| Formula | Symmetry | Case | Method | Remark | Cell volume per atom [Å³/atom] | experiment |
|---|---|---|---|---|---|---|
| Mg$_3$Al$_4$ | C2/m | (001) in-plane biaxial strain of -1% | EAM (force field) | doubtful: it relaxed to a cell whose proportions differ from the given one's by over 8% | 18.9 | - |
| wurtzite AlP | P6$_3$mc | - | DFT-PBEsol | - | 20.5 | - |
| Co$_2$Ni$_2$As$_3$P | Pmm2 | - | PET-MAD-S 1.6 (machine-learned potential) | - | 13.3 | - |
| FeO | Fm$\bar{3}$m | uniaxial [111] strain of +1.5% | DFT-PBE | - | 10.0 | unstrained FeO (Fm-3m): volume 10.12 Å³/atom (298 K, diffraction) |
| Ba$_2$PbSnO$_6$ | P4/mmm | uniaxial [110] strain of +0.5% | DFT-r2SCAN | - | 15.0 | - |
| TiMoN2 | P-3m1 | +1% biaxial strain in the (0001) plane | DFT-PBEsol | - | 9.8 | - |
| ZrAs$_2$ | Pnma | (100) in-plane biaxial strain of +4.5% | DFT-PBE | - | 20.5 | unstrained ZrAs2 (Pnma): volume 18.87 Å³/atom (diffraction) |
| marcasite-type RuP$_2$ | Pnnm | - | DFT-PBEsol | - | 14.3 | volume 14.42 Å³/atom (diffraction) |
| BaCaHf$_2$O$_6$ | I$\bar{4}$2m | - | DFT-r2SCAN | - | 13.7 | - |
| K2Te | Fm-3m | at 1 GPa | r²SCAN+D3(BJ) | - | 41.8 | K2Te (Fm-3m) at ambient pressure: volume 45.15 Å³/atom (diffraction) |
| SrPdO$_2$ | P4/mmm | - | SevenNet-l3i5 (machine-learned potential) | - | 14.7 | - |
| Sr2HfPbO6 | Fm-3m | at 4.5 GPa | DFT-PBEsol | - | 14.0 | - |
| SnGeSe$_4$ | P2/m | (100) in-plane biaxial strain of +3% | DFT (LDA) | - | 22.6 | - |
| InGaNAs | R3m | - | PET-MAD-S 1.6 (machine-learned potential) | - | 19.0 | - |
| Ti$_6$GaSb | P$\bar{6}$m2 | pressure: 7.5 GPa | PET-OMat-S (machine-learned potential) | - | 16.2 | - |
| C | Fd-3m | - | DFT (LDA) | - | 5.5 | volume 5.67 Å³/atom (313 K, diffraction) |
| NaO | P4$_2$/mmc | - | DFT-PBEsol | - | 16.5 | NaO (P-62m): volume 12.48 Å³/atom (diffraction) |
| PbSi5C5Sn | Cm | - | DFT-PBEsol | - | 13.3 | - |
| InBPSb | Pmm2 | - | DFT-PBEsol | - | 21.1 | - |
| ilmenite CdSnO$_3$ | R$\bar{3}$ | - | PET-OMat-S (machine-learned potential) | - | 13.6 | - |
| HfSi$_3$O$_8$ | C2 | - | DFT-PBE | - | 18.3 | - |
| Al$_2$AsSb | R3m | (0001) in-plane biaxial strain of -0.5% | PET-OMat-S+D3(BJ) (machine-learned potential) | - | 25.7 | - |
| SnSiGe$_2$ | P3m1 | pressure: 3 GPa | DFT-PBE | - | 24.5 | - |
| WReS2Se2 | R3m | - | optB88-vdW | - | 19.8 | - |
| ZrNbN2 | P4/mmm | +2.4% biaxial strain in the (001) plane | PW91 | - | 11.9 | - |
| Nb$_2$TiRe | P2/m | (001) in-plane biaxial strain of +2.4% | DFT-PBE | - | 17.1 | - |
| CGe$_2$Si$_7$ | R3m | - | GFN1-xTB (tight binding) | - | 20.2 | - |
| CaNiV$_2$O$_7$ | Pmmn | - | PBE+U | - | 13.1 | - |
| Sr$_2$CaMoO$_6$ | Fm$\bar{3}$m | pressure: 4.5 GPa | DFT-PBEsol | - | 13.4 | Sr2CaMoO6 (P21/c) at ambient pressure: volume 13.79 Å³/atom (diffraction) |
| Sr$_2$PbTiO$_6$ | P4mm | - | DFT-PBE | - | 15.1 | - |
| CrMnTe$_2$ | Imm2 | - | DFT-PBE | - | 23.1 | - |
| GeSiO$_4$ | C222$_1$ | - | SevenNet-l3i5 (machine-learned potential) | - | 15.4 | - |